PBE+D3 gives tetragonal As₂LaPd₂ (I4/mmm) an E_form of -0.93 eV atom⁻¹. PBE0 predicts that clinopyroxene CrGe₂LiO₆ (P2₁/c) has a bulk modulus K of 107 GPa. DFT-LDA predicts that wurtzite MgTe (P63mc) has a volume per atom of 32.3 Å³ per atom. Measurements on it find a volume of 33.00 Å³/atom (diffraction). BEEF-vdW gives Ti2GaN (P63/mmc) an E_form of -1.15 eV atom⁻¹.